{"compound": "InSbSe3", "system": "sheet", "method": "HSEsol", "calculated smallest direct gap [eV]": 1.655}
{"compound": "TiO2", "space_group": "P42/nmc", "method": "GW (G0W0@PBE)", "calculated smallest direct gap [eV]": 3.888, "observed": "TiO2 (anatase, I41/amd): smallest direct gap = 3.5 eV"}
{"compound": "zinc-blende Si0.5Ge0.5", "method": "LAK", "calculated smallest direct gap [eV]": 2.610}
{"compound": "Na2PtO2", "space_group": "Immm", "system": "+1.5% uniaxial strain along [001], other dimensions held", "method": "HSE06", "calculated smallest direct gap [eV]": 3.305}
{"compound": "GaN", "space_group": "P63/mmc", "method": "HSE06", "calculated smallest direct gap [eV]": 2.725, "observed": "GaN (wurtzite, P63mc): band gap = 3.4 eV (optical)"}
{"compound": "ordered Sc0.25Al0.25In0.5N", "space_group": "P2/m", "system": "-2% biaxial strain in the (001) plane", "method": "HSE06", "calculated smallest direct gap [eV]": 2.531}
{"compound": "In2GaP3", "space_group": "P3m1", "method": "GW (G0W0@PBE)", "calculated smallest direct gap [eV]": 1.158}
{"compound": "ordered Hf0.25Ti0.75O2", "space_group": "Cmmm", "method": "HSE06", "calculated smallest direct gap [eV]": 3.684}
{"compound": "PbSe", "system": "two-dimensional crystal", "method": "PBEsol", "calculated smallest direct gap [eV]": 1.146}
{"compound": "cristobalite-like GeSe2", "space_group": "I-42d", "system": "-0.8% uniaxial strain along [100]", "method": "HSE06", "calculated smallest direct gap [eV]": 2.483, "observed": "unstrained GeSe2 (P21/c): band gap = 2.5 eV (crystalline)"}
{"compound": "PbSnSSe", "space_group": "Amm2", "system": "-3% uniaxial strain along [100], other dimensions held", "method": "GLLB-SC", "calculated smallest direct gap [eV]": 1.207}
{"compound": "wurtz-stannite MgCu2SiSe4", "system": "-4.5% uniaxial strain along [100]", "method": "revTPSS", "calculated smallest direct gap [eV]": 1.069}
{"compound": "anti-CdCl2-type Cs2O", "system": "+2.4% biaxial strain in the (0001) plane", "method": "LDA", "calculated smallest direct gap [eV]": 1.630, "observed": "unstrained Cs2O (R-3m): smallest direct gap = 2.2 eV (powder, 4.2 K, optical absorption)"}
{"compound": "Sb2Se2Te", "system": "sheet, -1.6% biaxial strain in its plane", "method": "HSE06@PBE", "calculated smallest direct gap [eV]": 1.280}
{"compound": "ordered CuCl0.25I0.75", "space_group": "Cm", "method": "PBEsol", "calculated smallest direct gap [eV]": 0.767}
{"compound": "ordered GaTe0.5Se0.5", "space_group": "P-3m1", "system": "-3.6% uniaxial strain along [0001], other dimensions held", "method": "HSE06", "calculated smallest direct gap [eV]": 0.921, "observed": "GaTe0.5Se0.5 (alloy, monoclinic, C2/m): band gap = 1.8 eV (nanostructure, photoluminescence)"}
{"compound": "GeTiO4", "space_group": "F-43m", "method": "HSE06", "calculated smallest direct gap [eV]": 6.153}
{"compound": "PbO", "space_group": "Cmc21", "system": "on the lattice of SnO", "method": "rev-vdW-DF2", "calculated smallest direct gap [eV]": 1.761, "observed": "unstrained PbO (P4/nmm): smallest direct gap = 2.84 eV (300 K, optical absorption)"}
{"compound": "CaZn3S4", "space_group": "P3m1", "method": "GLLB-SC", "calculated smallest direct gap [eV]": 3.573}
{"compound": "wurtzite ZnS", "space_group": "P63mc", "system": "started as wurtzite", "method": "MS2", "calculated smallest direct gap [eV]": 2.671, "observed": "band gap = 3.91 eV (2H, 2 K, gap at Gamma)"}
{"compound": "AlTaO4", "space_group": "P-4m2", "system": "at 16 GPa", "method": "r²SCANh", "calculated smallest direct gap [eV]": 4.435}
{"compound": "GeBi4Te7", "space_group": "P-3m1", "system": "-1.5% biaxial strain in the (0001) plane", "method": "rev-vdW-DF2", "calculated smallest direct gap [eV]": 0.534, "observed": "unstrained GeBi4Te7 (P-3m1): band gap = 0.21 eV (powder, temperature dependence of resistivity in the intrinsic region)"}
{"compound": "InScAlAs3", "space_group": "Imm2", "method": "HSE06", "calculated smallest direct gap [eV]": 1.939}
{"compound": "Al5InN6", "space_group": "P31m", "method": "r²SCAN+D3(BJ)-ATM", "calculated smallest direct gap [eV]": 3.655}